Simulation summary

Compound  Space group  System  Method  Remark  Result  experiment
hexagonal boron nitride  -  at p = 4 GPa  r²SCAN+rVV10  -  volume 8 Å3/atom  BN (P63/mmc) at ambient pressure: volume = 9.04 Å³/atom (diffraction)
Cs2AgI  R3m  -  PBEsol  without LO-TO splitting  top zone-centre optical mode 66 cm-1  -
HgMg₃Te₄  Pm  lattice parameters set to Cd₃HgTe₄ values  HSE03  -  calculated band gap 1.6 eV  -
MgV₂O₆ (magnesium metavanadate)  C2/m  (010) plane strained biaxially by -0.8%  r²SCANh  -  calculated lowest direct band-gap energy E_dir 4.036 eV  -
Al₂IrRu₂Ti  Cmmm  -  PBEsol  -  N(E) within ~0.2 eV of E_F 0.377 states/eV per atom; shear modulus (VRH average) 122.6 GPa; E_Hill 313.2 GPa; directionally averaged bare plasma frequency 4.634 eV; mean ρ_0 × λ over crystal directions 13.96 10⁻¹⁶ Ω m²; Poisson's ratio ν_H in the Hill approximation 0.277  -
SnGe₂Si₅  R3m  -  GFN1-xTB (tight binding)  -  volume 24 Å3/atom  -
Mo  Im-3m  +1% uniaxial strain along [110]  spline MEAM (force field)  -  ΔE vs. the undeformed cell 1.346 meV atom⁻¹; uniaxial stress (+ tensile, − compressive) 2.735 GPa  -
Ag2SnSeSTe  Cc  -  SOGGA  -  frequency of the highest optical mode at Γ in the computed cell 334.0 cm-1  -
Zn₅S₂Se₃  Imm2  -  r2SCAN  -  ΔH_f -0.9 eV per atom  -
Sb₄Se₃  R3̄m  uniaxial strain ∥ [11̄00]: +2%  optPBE-vdW  -  volume 30 Å3/atom  -
LiSe₃S₅  P1  -  rVV10  -  bulk modulus K 26 GPa  -
CoRh2Ni3Zn6  Immm  -  PBEsol  -  calculated band gap 0.0 eV  -
MoNbV₆  Amm2  -  vdW-DF2  -  N(E) within ~0.2 eV of E_F 1.609 states/eV per atom  -
MgNa₂SiTe₄  I4̄  -  PBEsol  without LO-TO splitting  top zone-centre optical mode 355 cm-1  -
Cd₄MgS₂Se₃  R3m  uniaxial strain ∥ [0001]: -4.5%  WC  -  calculated lowest direct band-gap energy E_dir 0.829 eV  -
AuAg₂RbS₂  C2/m  (010) plane strained biaxially by +1.6%  r2SCAN  -  volume 29 Å3/atom  -
Li₂NaBrI₂  I4/mmm  at p = 3 GPa  r2SCAN  -  calculated lowest direct band-gap energy E_dir 5.266 eV  -
Zr₂S₃Se  P3m1  -  rev-vdW-DF2  -  ΔH_f -1.5 eV per atom  -
Zn₂CdMg₅O₈  P4/mmm  -  MACE-MPA-0 (machine-learned potential)  -  ΔH_f -2.2 eV per atom  -
Al₄In₂N₅P  P3m1  lattice parameters set to Ga₂Al₄N₅P values  PBEsol  -  N(E) within ~0.4 eV of E_F 0.062 states/eV per atom  -
GaAl₂Zr₆C₃  C2/m  (001) plane strained biaxially by -3%  PBEsol  -  minimum optical phonon frequency ω_min at the Γ point (imaginary modes negative) 98.96 cm-1  -
CdMgSeTe  R3m  -  PBEsol+D3(BJ)  -  ΔH_f -0.7 eV per atom  -
Zn₂AuCaSi  I4mm  -  PET-OMAD-S (machine-learned potential)  -  volume 18 Å3/atom  -
In₄Al₃P₄Bi₃  R3m  -  r2SCAN  without LO-TO splitting  top zone-centre optical mode 429 cm-1  -